DFT results

At the GGA-PBEsol level, LuNa2GaS4 (#82) shows a volume of 25 Å³ per atom.
According to r²SCAN+rVV10, Sn3SSe5 (P3m1) has a volume of 26 Å³ per atom.
At the optB88-vdW level, GaInSSe (R3m) shows a volume of 24 Å³ per atom.
According to WC, Cd2SO (#26) has a volume of 20 Å³ per atom.
According to r²SCAN+SOC, La2Rh (#58) has a volume of 33 Å³ per atom.
According to r²SCAN+D3(BJ)-ATM, HfPdGeSi (#31) has a volume of 17 Å³ per atom.
At the HSE level, NaBaSrO6I (F-43m) shows a volume of 14 Å³ per atom.
According to GGA-PBEsol, Na2LiTlI4 (#65) has a volume of 33 Å³ per atom.
According to r²SCAN, Ir4Ni (#87) has a volume of 14 Å³ per atom.
According to SOGGA, EuGe2-type BaSi2 has a volume of 24 Å³ per atom. Measurements on it find a volume of 25.20 Å³/atom (diffraction).
At the N12 level, TiNbMoZn (#99) (under uniaxial strain of -1% in the [001] direction) shows a volume of 16 Å³ per atom.
According to GGA-PBEsol, Zr2NbC2N (I4/mmm) has a volume of 12 Å³ per atom.
According to r²SCAN, LaAgMo2O8 (#82) has a volume of 14 Å³ per atom.
At the HSE level, BaMgInSn2 (#119) shows a volume of 30 Å³ per atom.
According to LDA, Al4Se3O2 (#12) has a volume of 16 Å³ per atom.
According to PET-MAD-S 1.6 (machine-learned potential), AgInTe2O8 (#12) (under biaxial strain of +3% in the (001) plane) (remark: doubtful: it relaxed to a cell whose proportions differ from the given one's by over 8%) has a volume of 16 Å³ per atom.
At the WC level, BaMgZn2Al2 (P-3m1) shows a volume of 22 Å³ per atom.
At the r²SCAN+D3(BJ)-ATM level, Ba2CuO2F (#166) shows a volume of 21 Å³ per atom.
According to GGA-PBEsol, Sr2AgO2Cl (#166) has a volume of 22 Å³ per atom.
At the vdW-DF3-opt2 level, YC8 (P6/mmm) shows a volume of 10 Å³ per atom.
At the MS-B86bl level, h-TiAl2 (under biaxial strain of -1% in the (100) plane) shows a volume of 16 Å³ per atom. In experiments on unstrained TiAl2 (Cmmm), the volume is 16.09 Å³/atom (diffraction).
According to MACE-MPA-0 (machine-learned potential), GaGeSb (R-3m) has a volume of 28 Å³ per atom.
According to LDA, Sc2InN3 (#15) has a volume of 11 Å³ per atom.
According to SevenNet-0 (machine-learned potential), Au2NiIn (#119) has a volume of 17 Å³ per atom.